| Formula | Symmetry | System | measured | Theory | Remark | Result |
|---|---|---|---|---|---|---|
| Si2Te3 | - | neutral antisite Te on the Si sublattice (TeSi) (4-fold site) in a sheet, 30-site supercell | - | r2SCAN | doubtful | workfunction 4.47 eV |
| GeGaSbSe | - | Au atom occupying a Ge lattice site (AuGe) in a sheet, site fraction 1/9 | - | PBEsol | doubtful | net spin magnetic moment per cell 0.500 μ_B; largest single-site spin moment (m_max) 0.053 μ_B |
| InGaSe2 | R3m | Cd atom occupying a Ga lattice site (CdGa) (site 1 of 2), site fraction 1/8 | - | PBEsol+D3 | doubtful: it includes the strain energy of another functional's geometry | ΔE_sub 0.75 eV |
| 1T-TiSe2 | - | - | - | TASK | - | DOS near EF (about ±0.4 eV) 0.220 states/eV per atom |
| B3 MgTe | - | Ge atom occupying a Mg lattice site (GeMg), site fraction 1/27 | undoped MgTe (F-43m): band gap 3.6 eV | HSE06 | - | calculated widest DOS gap near the Fermi level EF 2.111 eV; calculated energy separation between the highest filled and lowest empty states 2.111 eV |
| Hf8CN4 | R-3m | W atom occupying a Hf lattice site (WHf) (3-fold site), site fraction 1/32 | - | r2SCAN | - | ΔE_sub 2.09 eV |
| Ag4Cl3Br | I-42m | Se atom occupying a Cl lattice site (SeCl) (site 2 of 2), site fraction 1/12 | - | r2SCAN+D3(BJ)-ATM | doubtful | net spin magnetic moment per cell 0.333 μ_B; largest single-site spin moment (m_max) 0.099 μ_B |
| InSiTe3 | P-31m | S substituting for Si, 1 in 6 | - | HSE06+D3(BJ) | - | calculated widest DOS gap near the Fermi level EF 0.301 eV; calculated energy separation between the highest filled and lowest empty states 0.301 eV |